Calculated properties

Formula & Space group & System & measured & Theory & Remark & Result \\
\hline
Pd₃Pt₂Fe₃ & P4̄m2, No. 115 & - & - & PET-OMat-S (machine-learned potential) & - & Voigt–Reuss–Hill shear modulus 62.29 GPa; Young's modulus E in the Hill approximation 163.0 GPa; C11 189.0 GPa; C12 130.4 GPa; C13 109.7 GPa; C33 201.3 GPa \\
wurtzite indium phosphide & P6₃mc, No. 186 & - & InP (F-43m): volume = 25.03 Å³/atom (diffraction) & DFT (PBE) & - & mean atomic volume 26 Å³ per atom \\
aluminum & - & at 16 gigapascals & Al (Fm-3m) at ambient pressure: volume = 16.41 Å³/atom (diffraction) & SevenNet-l3i5 (machine-learned potential) & - & mean atomic volume 14 Å³ per atom \\
TiHfPb₂O₆ & Fm3̄m, No. 225 & - & - & DFT-LDA & - & effective mass of electrons 0.75 m_0 \\
PtTiSe₄ & P2/m, No. 10 & - & - & PBE+D3(BJ) & - & mass density 7.465 g/cm3; avg. NN distance rNN 2.539 Å; a-axis length 5.645 Å; b-axis lattice constant 3.644 Å; unit-cell parameter c 6.046 Å; conventional unit-cell parameter β 91.65 ° \\
HfSSe & - & 2D form, uniaxially strained by -0.8% along a shortest lattice vector & - & DFT (PBE) & - & theoretical smallest direct gap 0.640 eV \\
GeSiO₄ & C2, No. 5 & at 3 gigapascals & - & DFT-LDA & - & a-axis length 4.611 Å; b-axis lattice constant 8.717 Å; unit-cell parameter c 7.985 Å; mass density 3.409 g/cm3; avg. NN distance rNN 1.646 Å; average of the 4 shortest interatomic distances from the Ge site 1.740 Å \\
WMoS2Se2 & P-6m2 & +1.2% biaxial strain in the (0001) plane & - & PBE+D3(BJ) & - & a-axis length 3.252 Å; unit-cell parameter c 12.37 Å; mass density 7.356 g/cm3; avg. NN distance rNN 2.477 Å; shortest Se nearest-neighbour distance 2.529 Å; maximum distance from Se to its first-shell neighbors 2.529 Å \\
ZnHgTe₂ & R3m, No. 160 & (0001) in-plane biaxial strain of +2% & - & Stillinger-Weber (force field) & - & E_strain 6.516 meV atom⁻¹; average of the two in-plane principal stresses (tension taken as positive) 1.666 GPa \\
GaScN₂ & R3̄m, No. 166 & (0001) in-plane biaxial strain of +0.5% & - & DFT (PBEsol) & - & perpendicular strain ε⊥ along the (0001) normal -0.241 % \\
Cr₃Hf₃CN₅ & P3m1, No. 156 & - & - & DFT (PBE) & - & mean atomic volume 10 Å³ per atom \\
Al₂GaScO₆ & P3̄m1, No. 164 & same cell size and shape as ScInAl₂O₆ & - & DFT (PBE) & - & theoretical energy gap 2.6 eV \\
VNbCSi & P4/mmm, No. 123 & - & - & MACE-MPA-0 (machine-learned potential) & - & mean atomic volume 13 Å³ per atom \\
PbGeMo₂Te₆ & R3, No. 146 & (0001) in-plane biaxial strain of +2% & - & rev-vdW-DF2 & - & mean atomic volume 30 Å³ per atom \\
spinel zinc chromite & - & (001) in-plane biaxial strain of -1.2% & - & r2SCANh & not the ground state; doubtful: it includes the strain energy of another functional's geometry & E_strain 3.477 meV atom⁻¹ \\
NiPtTi₂Si₄ & Pm, No. 6 & +1% (001) biaxial strain, out-of-plane dimension fixed & - & DFT-LDA & - & density of states within about 0.2 eV of the Fermi energy 0.331 states/eV per atom; E_strain 2.904 meV atom⁻¹; average of the two in-plane principal stresses (tension taken as positive) 3.377 GPa \\
Zn₂CdMgTe₄ & P3m1, No. 156 & - & - & DFT (PBEsol) & doubtful: it includes the strain energy of another functional's geometry & enthalpy of formation -0.5 eV/atom \\
HfTa2C3 & C2/m & - & - & DFT (PBE) & - & enthalpy of formation -0.8 eV/atom \\
Ga₃P₃H₂ & - & 2D form & - & DFT (PBEsol) & - & theoretical energy gap 1.3 eV \\
Fe2CoNi & P4/mmm & +0.5% uniaxial strain along [001] & - & LAK & - & density of states within about 0.2 eV of the Fermi energy 0.890 states/eV per atom; Fermi velocity averaged over the Fermi surface 3.357 10⁵ m/s; near-EF spin polarization -70.66 %; largest atomic spin magnetic moment 3.040 Bohr magnetons \\
Pb2ZrSnO6 & R3m & - & - & DFT-LDA & - & enthalpy of formation -2.2 eV/atom \\
TiHfSr₂O₆ & Amm2, No. 38 & (100) in-plane biaxial strain of +1.5% & - & r2SCAN meta-GGA & - & E_strain 4.787 meV atom⁻¹; average of the two in-plane principal stresses (tension taken as positive) 3.731 GPa \\
magnesium metagermanate & R32, No. 155 & - & MgGeO3 (phase not stated): formation enthalpy = -1208.3 kJ/mol (298 K) & PBEsol+D3(BJ) & doubtful: it includes the strain energy of another functional's geometry & enthalpy of formation -2.3 eV/atom \\
KLiTa2O6 & Cmmm & - & - & DFT (PBE) & - & enthalpy of formation -2.6 eV/atom \\